Calculated properties

crystal; symmetry; system; functional; result; experiment
AgSbCl4; C2/c; -; r2SCAN+rVV10; atomic volume 26.1 Å^3/atom; -
GaCr4Te8; F-43m; -; r²SCAN; "site magnetic moment (max.) 3.12 μB; saturation magnetisation μ_0M_s 0.36 T; magnitude of the spin polarization at the Fermi level 65 %; energy of the lowest non-ferromagnetic order relative to the ferromagnetic state 9 meV per magnetic atom"; -
silver phosphide Ag3P11; Cm; -; r²SCAN; atomic volume 20.5 Å^3/atom; volume 20.31 Å³/atom (diffraction)
rutile SnO2; -; -; r2SCANh; total (electronic + ionic) dielectric constant 10.7; static permittivity 9 (ceramic)
cubic perovskite SrSiO3; -; -; r²SCAN; "absolute ratio of negative- to positive-Grüneisen mode contributions to thermal expansion at 300 K, calculated with r²SCAN 0.00 %; mean linear thermal expansion coefficient at 300 K within the full quasi-harmonic approximation (r2SCAN) 11.1 ppm/K; isochoric thermal pressure coefficient with all vibrational modes fully excited (r2SCAN) 9.28 MPa/K"; -
aluminum tin fluoride AlSnF5; Immm; (011) surface; r2SCAN+rVV10; γ_surf 0.10 J/m2; -
calcium platinum mercury phosphide Ca2Pt7HgP3; I-4m2; -; Ziman's formula (on r2SCAN's electron-phonon coupling, with PBEsol's spin-orbit correction); phonon-limited temperature coefficient of resistivity α (300 K) 0.362 % per K; -
SrZnAsF; P4/nmm; -; r²SCAN; lattice contribution to the thermal conductivity at 300 K, maximized over direction (Boltzmann equation, r2SCAN functional) 4.86 W/(m·K); -
Sc4TiN5; I4/m; (001) surface; GGA-PBEsol; WF 2.77 eV; -
ordered Mg0.5Zn0.5O; P3m1; -; r²SCAN; atomic volume 11.8 Å^3/atom; -
Li-Pd-In compound LiPd3In4; Im-3m; -; r²SCAN; E_form -0.50 eV per atom; -
Sc2GeTe4; C2/m; -; r²SCAN; "m*_DOS,e 0.91 m₀; DOS effective mass md* for holes 0.90 m₀; minimum energy separation to the next conduction band for states near the CBM 0.42 eV; lightest principal electron mass 0.26 m₀; electron effective mass in the heaviest direction 0.57 m₀; energy separation between the CBM and the opposite-spin conduction band edge 0.00 eV"; -
PtCdBi; F-43m; -; r²SCAN; "shear modulus μ 27 GPa; E 75 GPa"; -
vanadium aluminum boride V2AlB6; P6/mmm; -; GGA-PBEsol; compression modulus 266 GPa; -
Zn9Mn3(PO4)8; P-1; -; r2SCAN+U; "shear modulus μ 30 GPa; E 80 GPa"; -
PbTi2O6; C2/m; -; HSE06; E_form -2.36 eV per atom; -
Sr6GaN5; P63/mcm; -; r²SCAN; electronic part of the relative permittivity at the r²SCAN level 5.39; -
barium lutetium indium oxide Ba3Lu2In2O9; R32; -; r²SCAN; "max. k_t² 0.2 %; d33,max 1.1 pC/N; e33,max 0.33 C m⁻²; maximum effective transverse piezoelectric coefficient e31,f 0.79 C m⁻²; largest g33 over all crystal orientations 4.5 mV m/N; hydrostatic piezoelectric charge coefficient 0.0 pC/N"; -
Ba2Ca(BO3)2; C2/m; -; r²SCAN; compression modulus 86 GPa; -
Ir-Zn compound Ir3Zn; Imm2; -; r²SCAN; "shear modulus μ 133 GPa; E 347 GPa"; -
InSiSe3; R-3; temperature: 300; r2SCAN+rVV10; phonon thermal conductivity along the c axis at 300 K from r2SCAN Boltzmann transport calculations 1.34 W/(m·K); -
spinel CdIn2O4; -; -; HSE06; calculated direct gap Eg^dir 2.61 eV; -
chalcopyrite MgGeAs2; -; -; HSE06; largest principal value of the lattice thermal conductivity tensor at 300 K (HSE06, phonon BTE) 17.16 W/(m·K); -
Sc-Pd-Ga compound Sc3PdGa3; Cmcm; -; r²SCAN; "shear modulus μ 38 GPa; E 100 GPa"; -